First-principles data

At the r2SCAN+rVV10 level, monoclinic Ta2PtSe7 (C2/m) shows a compression modulus of 40 GPa.
At the r2SCAN level, triclinic ordered Na0.75Li0.25CO2 (P1) shows a heat of formation of -1.66 eV per atom.
According to r2SCAN, Gd4Bi2O9 (I4/m) has a heat of formation of -2.90 eV per atom.
At the r2SCAN+U level, triclinic TiV9O25 (P1) shows a heat of formation of -2.31 eV per atom.
According to HSE06, SbAsO4 (P21/c) has an average volume per atom of 14.4 Å³/atom. When SbAsO4 (P21/m) is measured, the volume is 14.65 Å³/atom (diffraction).
According to r2SCAN, the (110) surface of half-Heusler MnAuSn has a specific surface energy of 1.05 J m⁻².
At the r2SCAN level, cubic Cu4In4PTe7 (F-43m) shows an average volume per atom of 29.0 Å³/atom.
At the r2SCAN level, hexagonal VTcSi4 (P6422) shows a computed E_g (direct) of 0.55 eV.